- Ge4SSeTe2 in Pm: SCAN conduction-band effective mass 0.34 m_e
- Zr₄CBi₄ in I4/mmm: DFT (PBE) N(E) within ~0.2 eV of EF 0.980 states/eV per atom
- famatinite-type Ga₀.₇₅Al₀.₂₅As, +1.5% biaxial strain parallel to (100), zero out-of-plane strain: GFN1-xTB (tight binding) frequency of the lowest Γ-point optical mode (negative values denote imaginary frequencies) 63.20 1/cm
- ordered TiSi₀.₇₅Ge₀.₂₅ in P2/m, (001) in-plane biaxial strain of +1.2%: optB88-vdW N(E) within ~0.2 eV of EF 0.509 states/eV per atom
- Ba₂HgB₂O₆ in R3̄m, 7.5 GPa: DFT (PBE) relative change in volume ΔV/V0 -8.371 %
- ordered Ge₀.₂₅Si₀.₇₅ in C2/m, uniaxial [100] strain of -1.5%: Tersoff (force field) volume 20 A^3/atom
- wurtzite GaP in P63mc, +1.5% biaxial strain in the (0001) plane: r2SCAN+D3(BJ)-ATM (remark: without LO-TO splitting) ω_max(Γ) 375 1/cm; vs measured: unstrained GaP (F-43m): highest zone-centre phonon 364.2 cm⁻¹ (far-infrared ellipsometry)
- MnPd₂Sb in Fm3̄m, in the MnCo₂Sb lattice: rSCAN N(E) within ~0.2 eV of EF 0.349 states/eV per atom, mean carrier speed at the Fermi energy 6.677 10⁵ m/s, spin polarization near the Fermi level -13.03 %, maximum local spin moment 3.827 Bohr magnetons
- NbCo2Al in P4/mmm, on the lattice of MoCo2Al: DFT (PBE) N(E) within ~0.2 eV of EF 0.665 states/eV per atom, mean carrier speed at the Fermi energy 4.240 10⁵ m/s, ħω_p (directional average) 5.526 eV, in-plane Drude plasma frequency 5.570 eV, ħω_p,c 5.437 eV, bulk resistivity × MFP, directional mean 7.803 10⁻¹⁶ Ω m²
- 2H-CuGaO2 in P63/mmc, -0.8% biaxial strain in the (0001) plane: MACE-MPA-0+D3(BJ) (machine-learned potential) frequency of the lowest Γ-point optical mode (negative values denote imaginary frequencies) 50.09 1/cm
- rhenium(VI) chloride in R3̄: r2SCAN+rVV10 N(E) within ~0.2 eV of EF 0.507 states/eV per atom, spin polarization near the Fermi level 99.90 %, maximum local spin moment 0.926 Bohr magnetons
- Ba3ScNiO6 in R-3c: PBE+U maximum local spin moment 1.510 Bohr magnetons
- GeBiSbTe₄ in R3m, (0001) in-plane biaxial strain of -2%: MACE-MPA-0 (machine-learned potential) volume 31 A^3/atom
- NdFeNi₄ in P6̄m2, 8 GPa: DFT (PBEsol) (remark: doubtful) N(E) within ~0.2 eV of EF 2.336 states/eV per atom, spin polarization near the Fermi level 34.89 %
- LiCoF₄ in P2₁/c, ferromagnetic (001) planes stacked antiferromagnetically: DFT (PBEsol) calculated band gap Eg 0.2 eV
- cobalt monotelluride in P6₃/mmc, (0001) in-plane biaxial strain of -1.5%: r2SCAN+SOC volume 17 A^3/atom
- CeNi₄Si in Cmmm, (001) in-plane biaxial strain of +1.5%: DFT (PBE) cell length a 5.156 Å, unit cell dimension b 8.279 Å, c-axis lattice parameter 3.976 Å, density 7.886 g/cm3, average nearest-neighbor distance 2.476 Å, minimum first-shell distance around Ce 2.821 Å
- ScCrH₂ in Pmmm, in the ScVH₂ lattice: DFT-LDA N(E) within ~0.2 eV of EF 0.621 states/eV per atom, mean carrier speed at the Fermi energy 2.727 10⁵ m/s, spin polarization near the Fermi level 2.25 %, maximum local spin moment 2.408 Bohr magnetons
- TaVCo₄ in F4̄3m: DFT (PBE) (remark: doubtful) net spin moment 0.0 Bohr magnetons per atom
- ZrSi₂N₄ in R3m, (0001) in-plane biaxial strain of +2.4%: r2SCAN meta-GGA mean clamped-ion dielectric constant 6.848, mean long-wavelength refractive index 2.617, double refraction (ne − no) 0.102
- LaYTi₂O₆ in P4/mmm: MACE-MPA-0 (machine-learned potential) bulk modulus 210 GPa
- CoAl₂ in P3̄m1, 4 GPa: SevenNet-0 (machine-learned potential) volume 13 A^3/atom
- LiFe₆SnGe₃ in R3m, -2.4% biaxial strain parallel to (0001), zero out-of-plane strain: DFT (PBE) net spin moment 0.9 Bohr magnetons per atom
- TaW₂CuAl₇ in Cm: DFT (PBEsol) average distance from the W site to its 12 nearest neighbors 2.760 Å
- PtCo₇Ge₇Si in Cm: MACE-MPA-0 (machine-learned potential) G_VRH 69.94 GPa, polycrystalline Young's modulus (Hill) 182.1 GPa, ν (Hill average) 0.302, polycrystalline longitudinal sound velocity 5.298 km s⁻¹, speed of sound (shear waves, polycrystal) 2.823 km s⁻¹, ΘD (elastic) 394.1 K
- HfSn₂GeO₈ in P2/m: MACE-MPA-0+D3(BJ) (machine-learned potential) volume 12 A^3/atom
- Pt₅Ni₃Ge₂Si₆ in Pm, under uniaxial strain of +2.25% in the [100] direction, other dimensions fixed: DFT (PBE) average nearest-neighbor distance 2.394 Å, minimum first-shell distance around Ge 2.464 Å, longest Ge bond length in the first coordination shell 2.892 Å
- rhenium ditelluride in Pa3̄: LAK N(E) within ~0.4 eV of EF 0.297 states/eV per atom, spin polarization near the Fermi level -79.77 %, maximum local spin moment 1.113 Bohr magnetons
- LaSi₂NbO₈ in I4̄m2: DFT (PBE) static εr 20
- titanium orthosilicate in Cmmm: SevenNet-0 (machine-learned potential) bulk modulus 240 GPa
- BaHfAu4Al4 in P4mm: PET-OMat-S (machine-learned potential) frequency of the lowest Γ-point optical mode (negative values denote imaginary frequencies) 32.19 1/cm
- Zn2InGa3O8 in R-3m: MACE-MPA-0 (machine-learned potential) formation energy -1.8 eV per atom